First-principles data

tetragonal O6 W1 Yb1 Zr1 (No. 99) by GGA-PBEsol -> volume 13 Å³ per atom
Na3Ta2NbO9 (P-3m1) by SevenNet-l3i5 (machine-learned potential) -> shear modulus (Hill average) 99.82 GPa, Young's modulus (Hill average) 254.5 GPa, elastic constant C11 314.0 GPa, elastic constant C12 108.1 GPa, elastic constant C13 143.2 GPa, elastic constant C33 278.8 GPa
monoclinic Al1 Ga1 In4 N6 (No. 8) by PET-OMAD-S (machine-learned potential) -> bulk modulus 147 GPa
orthorhombic Cd1 Se1 (No. 63) by LDA (remark: doubtful) -> density of states within about 0.2 eV of the Fermi level 0.100 states/eV per atom
monoclinic Ag5 Co1 O8 Si2 (No. 5) by r²SCAN -> largest spin moment on one atom 2.790 μB
trigonal ordered Mg₀.₅Zn₀.₅Se (No. 156), (0001) in-plane biaxial strain of +0.8% by GGA-PBEsol -> strain normal to the (0001) plane -0.607 %
orthorhombic Ba2 Bi1 O6 Ta1 (No. 25), uniaxially strained by +1% along [001] by GGA-PBE -> longest distance from Bi to its first shell of neighbours 2.459 Å, mean transverse strain -0.339 %
cubic Co (No. 225) by GGA-PBEsol -> density 9.400 g/cm³, mean distance to the nearest neighbour 2.451 Å, lattice constant a 3.466 Å, mean distance from the Co site to its 12 nearest neighbours 2.451 Å [lab value: density 8.7 g/cm³ (β, fcc (A1), 291 K), a = 3.54 Å]
Na2Li2TeSe3 (P3m1), at 0.5 GPa by GGA-PBE (remark: doubtful: the gap is so narrow that the bands may be crossed or inverted) -> calculated band gap 0.1 eV
ZnO (P42/mnm) by GGA-PBE -> density 5.202 g/cm³, mean distance to the nearest neighbour 1.971 Å, lattice constant a 5.622 Å, lattice constant c 3.287 Å, shortest distance from Zn to another atom 1.971 Å [lab value: ZnO (wurtzite, P63mc): density 5.7 g/cm³ (300 K)]
monoclinic Fe7 Ni3 Rh4 (No. 6), lattice parameters set to Fe₇Co₄Ni₃ values by GGA-PBEsol -> net magnetic moment 1.3 μB per atom
hexagonal Cr2 In1 Mn3 O9 (No. 185) by r²SCAN -> largest spin moment on one atom 3.770 μB